DFT results

r2SCAN gives MoCo (P4/mmm) (+1% biaxial strain in the (001) plane) an atomic volume of 12.8 Å^3/atom.

BEEF-vdW gives MgLaLuSiO6 (R3) an atomic volume of 11.1 Å^3/atom.

PET-OMat-S (machine-learned potential) predicts that Ga3AlN3Sb (Cm) (-2.4% biaxial strain in the (001) plane) has an atomic volume of 14.7 Å^3/atom.

r2SCAN predicts that AlB<sub>5</sub>P<sub>5</sub>As (Pm, monoclinic) (+2% uniaxial strain parallel to [010]) has an atomic volume of 13.6 Å^3/atom.

WC predicts that Rh<sub>3</sub>Pt (Pm-3m, cubic) has an atomic volume of 14.0 Å^3/atom.

r2SCAN gives Hf2TiRh (P4/mmm) an atomic volume of 18.2 Å^3/atom.

PET-MAD-S 1.6+D3(BJ) (machine-learned potential) predicts that InS (Pnnm, orthorhombic) ((001) biaxial strain, ε = +0.8%) has an atomic volume of 24.2 Å^3/atom. As measured, unstrained InS (Pnnm) has a volume of 23.29 Å³/atom (diffraction).

LDA gives ordered Sn<sub>0.25</sub>Si<sub>0.375</sub>Ge<sub>0.375</sub> (Cm, monoclinic) an atomic volume of 23.3 Å^3/atom.

MACE-MPA-0 (machine-learned potential) predicts that ScInAl<sub>2</sub>O<sub>6</sub> (P-3m1, trigonal) has an atomic volume of 10.9 Å^3/atom.

PET-MAD-S 1.6+D3(BJ) (machine-learned potential) gives Rb<sub>2</sub>AuH<sub>5</sub> (I4mm, tetragonal) ((001) biaxial strain, ε = +3.6%) an atomic volume of 19.3 Å^3/atom.

r2SCAN predicts that MgGe<sub>2</sub>O<sub>5</sub> (Cmcm, orthorhombic) has an atomic volume of 10.6 Å^3/atom.

r2SCAN gives Zn<sub>5</sub>In<sub>2</sub>S<sub>8</sub> (I-4m2, tetragonal) an atomic volume of 21.6 Å^3/atom.

r²SCAN-L gives MoNbAl<sub>6</sub> (Cmmm, orthorhombic) an atomic volume of 15.2 Å^3/atom.

PBEsol predicts that ordered Mg<sub>0.2</sub>Zn<sub>0.8</sub>S (R3m, rhombohedral) has an atomic volume of 19.9 Å^3/atom.

PBEsol predicts that ZnMoN2 (P63/mmc) (+1.5% biaxial strain in the (10-10) plane) has an atomic volume of 9.8 Å^3/atom.

PBEsol gives ordered InAs<sub>0.8</sub>Sb<sub>0.2</sub> (R3m, rhombohedral) (P = 2 GPa) an atomic volume of 28.4 Å^3/atom.